Q: What does r2SCAN give for W2HfTiO8 [Pmmm] (1 + 1 superlattice) (remark: doubtful: it includes the strain energy of another functional's geometry)?
A: The formation energy per atom is -2.67 eV/atom.

Task: estimate the PBE result for Mg₃In₃Ge₂ [Pm].
Answer: mean interatomic distance between germanium and its 9 nearest neighbouring atoms 2.969 Å

Task: estimate the PET-OMat-S (machine-learned potential) result for PbGeSn2S2Se2 [P4/mmm] (3 + 3 superlattice).
Answer: formation energy per atom -0.37 eV/atom

Q: What does PBE give for In₂Ga₂P₂SbAs [Pmm2] (superlattice period 1 + 1)?
A: The bulk modulus is 55 GPa.

Q: What does PBEsol give for Ca₄AsPO [I4mm] (superlattice period 1 + 1)?
A: The formation energy per atom is -1.75 eV/atom.

Q: What does RPBE give for Bi2ScAlO6 [R3] (2 + 2 superlattice)?
A: The theoretical E_gap is 3.00 eV.

Q: What does rev-vdW-DF2 give for a 2D slab of iron(II) iodide (parallel bilayer, I-on-I stacking)?
A: The electronic density of states near the Fermi level (within about 0.2 eV) is 1.103 states/eV per atom, the spin polarization near the Fermi level is -96.58 %, the maximum site-projected spin moment is 3.360 μB and the interlayer binding energy of the bilayer is 0.161 J/m^2.

Q: What does MACE-MPA-0 (machine-learned potential) give for SrBaHfSnO₆ [P4mm] (superlattice period 1 + 1)?
A: The bulk modulus is 146 GPa.

Q: What does PET-OMat-S (machine-learned potential) give for Fe4PdPtNi2 [P4/mmm] (2 + 2 superlattice)?
A: The volume per atom is 12.6 Å³ per atom.

Q: What does SevenNet-0 (machine-learned potential) give for ScInGaAlO6 [R3] (1 + 1 superlattice)?
A: The volume per atom is 10.8 Å³ per atom.

Task: estimate the PET-OMAD-S (machine-learned potential) result for K4Ag2AsP [C2/m] (2 + 2 superlattice).
Answer: formation energy per atom -0.35 eV/atom

Task: estimate the PBE result for PtNiSi₂ [Pmc2₁].
Answer: volume per atom 13.8 Å³ per atom

Task: estimate the PBEsol result for Mn₂SbAs [P6̄m2] (superlattice period 3 + 3).
Answer: volume per atom 16.7 Å³ per atom

Q: What does SevenNet-0 (machine-learned potential) give for WSiGe [P4/mmm] (1 + 1 superlattice)?
A: The modulus of rigidity (Hill average) is 49.06 GPa, the isotropic Young's modulus in the Voigt–Reuss–Hill (VRH) scheme is 134.6 GPa, the ν_VRH is 0.371, the polycrystalline longitudinal sound velocity is 4.718 km/s, the isotropic aggregate VS is 2.134 km/s and the θD from the mean sound velocity is 293.0 K.

Experiment gives Cu2MnIn (Fm-3m) a volume of 14.80 Å³/atom (diffraction).
Task: estimate the PBEsol result for Heusler Cu₂MnIn.
Answer: volume per atom 14.1 Å³ per atom

Task: estimate the rSCAN result for ZnCdTe₂ [P4̄m2].
Answer: hole effective mass mh* harmonically averaged over directions 0.215 m₀

Q: What does r2SCAN give for omeiite (OsAs₂)?
A: The me* is 0.76 m₀.

Q: What does PBE give for NiPtFe₂ [P4/mmm] (superlattice period 3 + 3)?
A: The maximum site-projected spin moment is 2.851 μB.

Task: estimate the PBE+D3(BJ) result for a 2D slab of Ga₂SeS (remark: doubtful).
Answer: E_vac − E_CBM 3.97 eV

Task: estimate the revPBE result for Ru₂Ni [P3̄m1].
Answer: theoretical E_gap 0.00 eV

Task: estimate the PBE result for CdHgS₂ [Pmn2₁].
Answer: hole effective mass mh* harmonically averaged over directions 0.151 m₀

Task: estimate the r2SCAN result for AlGaCO [R3m] (superlattice period 2 + 2) (remark: doubtful: it includes the strain energy of another functional's geometry).
Answer: formation energy per atom -0.91 eV/atom

Task: estimate the r²SCAN+D3(BJ) result for a sheet of SnSSe (two layers, parallel, Se over Sn).
Answer: length of lattice vector a 3.740 Å, average nearest-neighbor distance ⟨dNN⟩ 2.626 Å, separation of the outermost nuclei along the surface normal 9.243 Å and vertical separation of the two layer centers 6.205 Å

Task: estimate the r2SCAN result for CsLuSe2 [R-3m].
Answer: mass per unit volume 6.165 g/cm³, average nearest-neighbor distance ⟨dNN⟩ 3.030 Å, length of lattice vector a 4.166 Å, c-axis lattice parameter 25.04 Å and mean interatomic distance between selenium and its 3 nearest neighbouring atoms 2.846 Å